First-principles data

Cl4 Na1 Ti1 [Fmmm, no. 69]; r²SCAN; density: 2.25 g/cm³; energy above competing phases: 46 meV/atom; cohesive energy: 3.76 eV/atom
Cr2 H2 O9 Sr7 [Immm, no. 71]; r2SCAN+U+rVV10; formation energy: -2.60 eV/atom
Al1 Cs4 Cu1 Te4 [I222, no. 23]; r²SCAN; formation energy: -1.03 eV/atom
K1 O5 Rb1 Sr1 W1 [C2/m, no. 12]; r²SCAN; net magnetic moment: 0.00 μB/atom
Ra(N3)2 [C2/c]; HSE; calculated least direct gap: 4.54 eV
Co1 Fe1 P1 [F-43m, no. 216]; r²SCAN; formation energy: -0.29 eV/atom
1:2 ordered perovskite barium magnesium niobate; GGA-PBE; volume: 14.0 Å³/atom; vs experiment: volume = 13.64 Å³/atom (diffraction)
β-PbO [Pbcm]; HSE06+D3; formation energy: -1.04 eV/atom; vs experiment: formation enthalpy = -217.3 kJ/mol (massicot (yellow), 298.15 K)
CeNiSn [Pnma]; r²SCAN; volume: 21.6 Å³/atom; vs experiment: volume = 21.77 Å³/atom (diffraction)
F12 V5 [P2, no. 3], transition: Curie; r2SCAN+U fit to orders; magnon bandwidth by the fit to orders: 120 meV
Cl6 I3 S1 Sb1 [R-3m, no. 166]; r2SCAN+D4; net magnetic moment: 0.00 μB/atom
Bi1 Lu1 O6 Y2 [R3, no. 146]; HSE; formation energy: -2.99 eV/atom
Bi1 Cl2 La1 O2 [Imma, no. 74]; r2SCANh; calculated least direct gap: 5.36 eV; density: 6.47 g/cm³; energy above competing phases: -20 meV/atom
Ba1 Bi1 Mn1 Sb1 [I4/mmm, no. 139]; r²SCAN; lead of parallel spins over the best other order: -306 meV per magnetic atom
CuRhO(AsO4) [C2/c]; r²SCAN; largest atomic moment: 0.63 μB; magnetisation: 0.00 T; lead of parallel spins over the best other order: -8.1 meV per magnetic atom
Au1 Cl7 Ta1 [P1, no. 1]; r²SCAN; net magnetic moment: 0.00 μB/atom
epsilon1-copper germanide; the RPA on formation and cohesion (on PBEsol's orbitals); cohesive energy by the RPA: 3.36 eV per atom; formation energy by the RPA: -0.02 eV per atom
N2 Th1 U1 [R-3m, no. 166]; GGA-PBE; net magnetic moment: 0.00 μB/atom
Ac2 Fe4 O11 Sr2 [P4/mmm, no. 123]; r²SCAN; formation energy: -2.55 eV/atom
Cu1 K1 S4 W1 [I-4, no. 82]; HSE; calculated least direct gap: 2.90 eV
U2Si [P6/mmm]; r²SCAN; calculated band gap: 0.00 eV
Ag1 Cs2 F6 Ga1 [Fm-3m, no. 225]; r2SCAN+rVV10; density: 5.57 g/cm³; energy above competing phases: -40 meV/atom; cohesive energy: 4.06 eV/atom
Li6 Mn2 O5 [P-1, no. 2]; r²SCAN; net magnetic moment: 0.00 μB/atom
GdAgAu [Imm2]; r²SCAN; net magnetic moment: 2.51 μB/atom